Calculated properties

PBEsol gives TiTa (P3m1) (at 6 GPa) a unit-cell parameter a of 2.856 Å, a length of lattice vector c of 14.29 Å, a D_calc of 11.30 g/cm³, an average nearest-neighbor distance of 2.835 Å, a shortest center-to-vertex distance in the Ta coordination polyhedron of 2.856 Å and a longest Ta bond length in the first coordination shell of 2.992 Å. PBE predicts that MnPdGe4 (I4/mcm) has a unit-cell parameter a of 5.982 Å and a length of lattice vector c of 11.18 Å. PBEsol predicts that Fe5Co2Pd2Ni (Amm2) (+2% uniaxial strain along [100]) has a unit-cell parameter a of 2.740 Å, a unit cell dimension b of 4.114 Å, a length of lattice vector c of 21.25 Å, a D_calc of 9.267 g/cm³, an average nearest-neighbor distance of 2.430 Å and a shortest center-to-vertex distance in the Co coordination polyhedron of 2.336 Å. PBEsol predicts that LaTa3O9 (C2/m, no. 12) (uniaxial [001] strain of +1.6%) has a unit-cell parameter a of 16.70 Å, a unit cell dimension b of 5.519 Å, a length of lattice vector c of 9.828 Å, a D_calc of 7.481 g/cm³, an average nearest-neighbor distance of 2.002 Å and a shortest center-to-vertex distance in the La coordination polyhedron of 2.590 Å. r²SCAN predicts that Y2AlBN4 (Cm, no. 8) (under 5 GPa pressure) has a unit-cell parameter a of 10.92 Å, a unit cell dimension b of 3.352 Å, a length of lattice vector c of 6.159 Å, a D_calc of 4.476 g/cm³, an average nearest-neighbor distance of 1.769 Å and a shortest center-to-vertex distance in the Y coordination polyhedron of 2.151 Å. PBE predicts that GaAl2NAs2 (Imm2, no. 44) has a unit-cell parameter a of 3.792 Å, a unit cell dimension b of 11.35 Å, a length of lattice vector c of 5.219 Å, a D_calc of 4.250 g/cm³ and an average nearest-neighbor distance of 2.121 Å. PBE+D3(BJ) gives HfSnS4 (P3m1) (+2% biaxial strain in the (0001) plane) a unit-cell parameter a of 3.708 Å, a length of lattice vector c of 11.53 Å, a D_calc of 5.147 g/cm³, an average nearest-neighbor distance of 2.577 Å, a shortest center-to-vertex distance in the Hf coordination polyhedron of 2.563 Å and a longest Hf bond length in the first coordination shell of 2.563 Å. PBE+D3(BJ) predicts that Zr2S3Te (P3m1, no. 156) (under biaxial strain of -1.5% in the (0001) plane) has a unit-cell parameter a of 3.540 Å, a length of lattice vector c of 12.61 Å, a D_calc of 4.929 g/cm³, an average nearest-neighbor distance of 2.615 Å, a shortest center-to-vertex distance in the S coordination polyhedron of 2.508 Å and a longest S bond length in the first coordination shell of 2.583 Å. PBE gives Cu2NiO4 (Imma, no. 74) (under biaxial strain of -1.5% in the (001) plane) a unit-cell parameter a of 5.576 Å, a unit cell dimension b of 5.639 Å, a length of lattice vector c of 8.971 Å, a D_calc of 5.882 g/cm³, an average nearest-neighbor distance of 1.921 Å and a shortest center-to-vertex distance in the O coordination polyhedron of 1.906 Å. PBE predicts that PdNi (C2/m) has a unit-cell parameter a of 8.922 Å, a unit cell dimension b of 2.707 Å, a length of lattice vector c of 4.511 Å, a D_calc of 10.35 g/cm³, an average nearest-neighbor distance of 2.548 Å and a lattice angle β of the conventional cell of 103.5 degrees. PBE gives Co2NiIn (I4/mmm, no. 139) (under biaxial strain of +2.4% in the (001) plane) a unit-cell parameter a of 3.792 Å, a length of lattice vector c of 7.415 Å, a D_calc of 9.078 g/cm³, an average nearest-neighbor distance of 2.651 Å, a shortest center-to-vertex distance in the Ni coordination polyhedron of 2.651 Å and a longest Ni bond length in the first coordination shell of 2.681 Å. PBE+U gives Na2FeSnO4 (Pmn2_1, no. 31) a unit-cell parameter a of 6.899 Å, a unit cell dimension b of 6.360 Å and a length of lattice vector c of 5.648 Å. PBEsol predicts that BiGaTe2H2 (Pmm2, no. 25) (remark: doubtful) has a unit-cell parameter a of 3.496 Å and a unit cell dimension b of 4.486 Å. r²SCAN gives TiTa2NbN4 (R3m) (at 4 GPa) a unit-cell parameter a of 3.064 Å, a length of lattice vector c of 30.31 Å, a D_calc of 11.30 g/cm³, an average nearest-neighbor distance of 2.155 Å, a shortest center-to-vertex distance in the Ta coordination polyhedron of 2.161 Å and a longest Ta bond length in the first coordination shell of 2.182 Å. PBE predicts that TaNbC2 (P-6m2, no. 187) (P = 5 GPa, initial space group P3m1) has a unit-cell parameter a of 3.675 Å, a length of lattice vector c of 4.412 Å, a D_calc of 9.583 g/cm³, an average nearest-neighbor distance of 2.122 Å and a minimum distance from Nb to any other atom of 2.122 Å. PBEsol predicts that In2CS (P3m1) has a unit-cell parameter a of 3.790 Å, a length of lattice vector c of 6.622 Å, a D_calc of 5.517 g/cm³, an average nearest-neighbor distance of 2.269 Å, a shortest center-to-vertex distance in the S coordination polyhedron of 2.547 Å and a longest S bond length in the first coordination shell of 2.747 Å. PBEsol gives Y2Mn2O7 (Fd-3m, no. 227) (ferromagnetic (001) planes stacked antiferromagnetically) a unit-cell parameter a of 9.849 Å, a D_calc of 5.557 g/cm³ and an average nearest-neighbor distance of 1.965 Å. When Y2Mn2O7 (Fd-3m) is measured, a = 9.913 Å. PBE predicts that high quartz (SiO2) (under 6 GPa pressure) has a unit-cell parameter a of 5.041 Å, a length of lattice vector c of 5.566 Å, a D_calc of 2.443 g/cm³ and an average nearest-neighbor distance of 1.617 Å. Experiment gives SiO2 (β-quartz, P6222) at ambient pressure a = 4.997, c = 5.455 Å and a density of 2.53 g/cm³ (high-temperature form). PBE predicts that a sheet of TaS2 has a unit-cell parameter a of 3.379 Å, an average nearest-neighbor distance of 2.481 Å, a thickness excluding van der Waals radii of 3.064 Å, a shortest center-to-vertex distance in the Ta coordination polyhedron of 2.481 Å and a longest Ta bond length in the first coordination shell of 2.481 Å. r2SCAN+rVV10 gives SnHfO3 (R-3, no. 148) (under biaxial strain of -3% in the (0001) plane) a unit-cell parameter a of 5.204 Å, a length of lattice vector c of 20.87 Å, a D_calc of 7.026 g/cm³, an average nearest-neighbor distance of 2.064 Å, a shortest center-to-vertex distance in the Sn coordination polyhedron of 2.126 Å and a longest Sn bond length in the first coordination shell of 2.126 Å. PBEsol gives Si2GeSn (Cm, no. 8) (under biaxial strain of +1% in the (001) plane) a unit-cell parameter a of 21.39 Å, a unit cell dimension b of 4.090 Å, a length of lattice vector c of 6.671 Å, a D_calc of 4.226 g/cm³, an average nearest-neighbor distance of 2.444 Å and a shortest center-to-vertex distance in the Ge coordination polyhedron of 2.389 Å. PBE gives Ni2B (I4/mcm) a unit-cell parameter a of 4.975 Å, a length of lattice vector c of 4.264 Å, a D_calc of 8.069 g/cm³, an average nearest-neighbor distance of 2.133 Å, a shortest center-to-vertex distance in the B coordination polyhedron of 2.132 Å and a longest B bond length in the first coordination shell of 2.133 Å. In experiments on it, a = 4.991, c = 4.247 Å (C16) and the density is 7.9 g/cm³ (298 K). PBEsol gives InScO3 (R3c, no. 161) (under 5 GPa pressure) a unit-cell parameter a of 5.373 Å, a length of lattice vector c of 14.24 Å, a D_calc of 5.814 g/cm³, an average nearest-neighbor distance of 2.056 Å, a shortest center-to-vertex distance in the Sc coordination polyhedron of 2.043 Å and a longest Sc bond length in the first coordination shell of 2.173 Å. PBEsol predicts that Ti2TaNbRu4 (P4/mmm) (+1% biaxial strain in the (001) plane) has a unit-cell parameter a of 4.419 Å, a length of lattice vector c of 6.126 Å, a D_calc of 10.74 g/cm³, an average nearest-neighbor distance of 2.686 Å, a shortest center-to-vertex distance in the Ru coordination polyhedron of 2.684 Å and a longest Ru bond length in the first coordination shell of 2.693 Å.